{"compound": "TiNbMoCu", "space_group": "F-43m", "method": "AM05", "volume [Å³/atom]": 15.2}
{"compound": "Sn₇Ge₆Si₃", "space_group": "No. 6", "method": "HISS", "volume [Å³/atom]": 26.7}
{"compound": "Ru₂TaZr", "space_group": "No. 123", "method": "HSE", "volume [Å³/atom]": 16.4}
{"compound": "Zn2SnGeN4", "space_group": "I-4", "system": "+0.5% uniaxial strain along [001]", "method": "GGA-PBEsol", "volume [Å³/atom]": 12.3}
{"compound": "Zn₃CdS₄", "space_group": "No. 160", "system": "3 GPa", "method": "PET-MAD-S 1.6 (machine-learned potential)", "volume [Å³/atom]": 20.1}
{"compound": "ZrHf₃H₈", "space_group": "No. 139", "method": "GGA-PBEsol", "volume [Å³/atom]": 8.6}
{"compound": "WTiCN", "space_group": "No. 38", "method": "HSE", "volume [Å³/atom]": 10.0}
{"compound": "Sb₃GaS₄Te₂", "space_group": "No. 8", "method": "DFT-LDA", "remark": "doubtful: this method may have relaxed the cell to another structure than the given one", "volume [Å³/atom]": 24.3}
{"compound": "molybdenum diphosphide (MoP₂)", "space_group": "No. 12", "method": "HSE", "volume [Å³/atom]": 14.3}
{"compound": "PtCo₂", "space_group": "No. 164", "method": "r²SCAN", "volume [Å³/atom]": 12.6}
{"compound": "quartz (silicon dioxide)", "space_group": "No. 154", "measured": "volume 12.56 Å³/atom (diffraction)", "method": "PET-OMat-S+D3(BJ) (machine-learned potential)", "volume [Å³/atom]": 12.6}
{"compound": "Li3CuAg2At6", "space_group": "P31m", "method": "GGA-PBEsol", "volume [Å³/atom]": 34.4}
{"compound": "KNbSe2", "space_group": "P63/mmc", "measured": "volume 22.34 Å³/atom (diffraction)", "method": "BEEF-vdW", "volume [Å³/atom]": 23.6}
{"compound": "antifluorite dilithium polonide", "method": "GGA-PBEsol", "volume [Å³/atom]": 24.4}
{"compound": "AlIrTaLi", "space_group": "No. 216", "method": "PET-OMat-S (machine-learned potential)", "volume [Å³/atom]": 14.6}
{"compound": "Mg3BN3", "space_group": "P63/mmc", "system": "+1.5% biaxial strain in the (0001) plane", "measured": "unstrained Mg3BN3 (P63/mmc): volume 12.46 Å³/atom (diffraction)", "method": "rev-vdW-DF2", "volume [Å³/atom]": 13.1}
{"compound": "Ga₂BaGe₂", "space_group": "No. 139", "method": "PET-OMat-S (machine-learned potential)", "volume [Å³/atom]": 24.3}
{"compound": "Bi₄SnSe₇", "space_group": "No. 164", "method": "rVV10", "volume [Å³/atom]": 29.7}
{"compound": "Ta2Co3Cu", "space_group": "R-3m", "method": "HSEsol", "remark": "doubtful: the cells may be in different spin or electronic states, so their differences needn't come from the stated change", "volume [Å³/atom]": 12.3}
{"compound": "Cu₃AgPt", "space_group": "No. 8", "method": "GGA-PBEsol", "volume [Å³/atom]": 13.3}
{"compound": "LaGdGa2Al6", "space_group": "Amm2", "method": "PBEsol+U", "volume [Å³/atom]": 19.7}
{"compound": "ZnGePAs", "space_group": "R3m", "system": "at 2 GPa", "method": "DFT-LDA", "volume [Å³/atom]": 20.1}
{"compound": "Ru₂SrGeAs", "space_group": "No. 107", "method": "HSE", "volume [Å³/atom]": 19.0}
{"compound": "ZnBeSe₂", "space_group": "No. 115", "method": "GGA-PBEsol", "volume [Å³/atom]": 19.6}
{"compound": "PbCs₂BrI₃", "space_group": "No. 71", "method": "SevenNet-l3i5+D3(BJ) (machine-learned potential)", "volume [Å³/atom]": 50.6}
{"compound": "fluorite-type nickel disilicide", "measured": "volume 13.17 Å³/atom (diffraction)", "method": "vdW-DF-C09", "volume [Å³/atom]": 13.4}
{"compound": "BaNbNO2", "space_group": "P4mm", "method": "vdW-DF3-opt1", "volume [Å³/atom]": 14.3}
{"compound": "Ta₅WC₆", "space_group": "No. 21", "method": "r2SCAN+SOC", "volume [Å³/atom]": 13.7}
{"compound": "Rb₃KCl₄F₄", "space_group": "No. 38", "method": "MACE-MPA-0 (machine-learned potential)", "volume [Å³/atom]": 26.8}
{"compound": "AgHBrI", "space_group": "No. 6", "method": "PET-MAD-S 1.6 (machine-learned potential)", "volume [Å³/atom]": 29.1}
{"compound": "NaRb₅O₂Te", "space_group": "No. 123", "method": "GGA-PBEsol", "volume [Å³/atom]": 34.7}
{"compound": "Bi₄CaSr₃K₂Rb₂", "space_group": "No. 42", "method": "MACE-MPA-0+D3(BJ) (machine-learned potential)", "volume [Å³/atom]": 41.9}